DFT results

Within DFT (PBE), BaCaTi2O6 [No. 123] (uniaxial strain ε = +1% along [001]) is found to have a calculated smallest direct gap of 1.864 eV.

CuAu-ordered AlGaAs2 was studied in DFT (PBE), where its calculated smallest direct gap equals 0.848 eV.

Within DFT (PBE), wurtzite BP is found to have a calculated smallest direct gap of 2.735 eV. Experiment gives BP (F-43m) a smallest direct gap of 4.25 eV (film, photo- and electroreflectance).

A sheet of In2SeS (+2.4% uniaxial strain along a shortest lattice vector) was studied in HSE06@PBE, where its calculated smallest direct gap equals 2.180 eV.

Al8SeS7 [No. 156] (at p = 0.5 GPa) was studied in PBE0@PBE, where its calculated smallest direct gap equals 3.784 eV.

NaSe2NbO7 [Cmcm] was studied in r²SCAN+D3(BJ), where its calculated smallest direct gap equals 2.834 eV.

WO3 [No. 221] ((110)-plane biaxial strain: -1%) was studied in DFT (PBE), where its calculated smallest direct gap equals 1.592 eV. As measured, unstrained WO3 (P21/c) has a smallest direct gap of 3.5 eV (direct optical gap, photoelectrochemical).

Within HSE06 hybrid DFT, WMoSe4 [No. 187] is found to have a calculated smallest direct gap of 1.710 eV. As measured, WMoSe4 (alloy, P63/mmc) has a smallest direct gap of 1.6 eV (80 K, reflectance).

SrAl2TiO6 [P4/mmm] (on the lattice of SrAl2ZrO6) was studied in DFT (PBEsol), where its calculated smallest direct gap equals 0.859 eV.

Within DFT (PBE), PbCdSSe [No. 186] (uniaxial strain ε = -0.75% along [0001]) is found to have a calculated smallest direct gap of 1.215 eV.

InGa3TeSe3 [No. 156] (uniaxial ε_[11-20] = +3%, ε⊥ = 0) was studied in B3LYP (remark: doubtful: the step to a band edge, which was taken from another method's bands, may not hold here), where its calculated smallest direct gap equals 0.778 eV.

Ga2AlP3 [No. 156] was studied in DFT (PBEsol), where its calculated smallest direct gap equals 1.854 eV.

Within DFT-LDA, Na3LiS4 [P3m1] (+2% biaxial strain in the (0001) plane, other dimensions held) is found to have a calculated smallest direct gap of 1.188 eV.

MgZn5O6 [P3m1] (+3% biaxial strain in the (10-10) plane) was studied in DFT (PBEsol), where its calculated smallest direct gap equals 0.777 eV.

Within optB88-vdW, Ti2Pt2GeSi [No. 160] ((11-20)-plane biaxial strain: -1%) is found to have a calculated smallest direct gap of 1.214 eV.

Mo2S3Se [No. 11] ((001)-plane biaxial strain: +1.2%) was studied in r²SCAN+D3(BJ), where its calculated smallest direct gap equals 1.407 eV.